Q: What does HSE06+D3(BJ) give for Ag2TeI6 [R-3]?
A: The calculated smallest valence-to-conduction band gap at the same k-point is 2.161 eV, the isotropic shear modulus μ (Hill approximation) is 9.68 GPa, the polycrystalline Young's modulus (Hill) is 25.24 GPa, the C11 is 39.70 GPa, the C12 is 16.91 GPa and the C13 is 13.62 GPa.

Q: What does r²SCANh give for trigonal ScInPbCl$_6$ [P312]?
A: The calculated smallest valence-to-conduction band gap at the same k-point is 4.005 eV.

Task: estimate the DFT (r2SCAN) result for hexagonal RbYO$_2$ [P6$_3$/mmc] (fixed CsYO$_2$ cell).
Answer: calculated smallest valence-to-conduction band gap at the same k-point 3.819 eV

Q: What does DFT-PBEsol give for monoclinic Y$_5$InN$_6$ [P2/m] (+2.4% (010) biaxial strain)?
A: The calculated smallest valence-to-conduction band gap at the same k-point is 0.493 eV.

Task: estimate the GW (G₀W₀@HSE06) result for tetragonal KInTe$_2$ [I$\bar{4}$m2].
Answer: calculated smallest valence-to-conduction band gap at the same k-point 2.102 eV

Task: estimate the DD-RSH-CAM result for monoclinic In$_2$Ga$_2$AsSb$_3$ [Cm] (3 GPa).
Answer: calculated smallest valence-to-conduction band gap at the same k-point 0.701 eV

Q: What does DFT (r2SCAN) give for rhombohedral In$_3$AlP$_4$ [R3m] ([11$\bar{2}$0], [0001] shear strain component = +1.5%)?
A: The calculated smallest valence-to-conduction band gap at the same k-point is 1.473 eV.
As measured, In3AlP4 (alloy, P63mc) has a band gap of 2.05 eV (nanostructure, 300 K, cathodoluminescence).

Task: estimate the hybrid DFT (HSE06) result for rhombohedral Pb$_4$SnS$_4$Se [R$\bar{3}$m].
Answer: calculated smallest valence-to-conduction band gap at the same k-point 0.580 eV

Q: What does HSE06+D3(BJ) give for Te2O3F2 [P-1] (-1% biaxial strain in the (001) plane)?
A: The calculated smallest valence-to-conduction band gap at the same k-point is 4.865 eV, the energy relative to the unstrained structure is 0.672 meV/atom and the half-trace of the in-plane stress tensor (compression negative) is -0.785 GPa.

Task: estimate the hybrid DFT (HSE06) result for trigonal MgTlAsCl$_6$ [P312] (fixed MgTlSbCl$_6$ cell).
Answer: calculated smallest valence-to-conduction band gap at the same k-point 4.213 eV

Q: What does r²SCAN0 give for tetragonal LiGaS$_2$ [I$\bar{4}$2d]?
A: The calculated smallest valence-to-conduction band gap at the same k-point is 5.234 eV.
When LiGaS2 (orthorhombic Pna21) is measured, the band gap is 4.15 eV (single crystal, optical absorption).

Q: What does DD-r²SCANH give for monoclinic BaSr$_2$Zn$_3$O$_6$ [C2] (6 GPa)?
A: The calculated smallest valence-to-conduction band gap at the same k-point is 5.301 eV.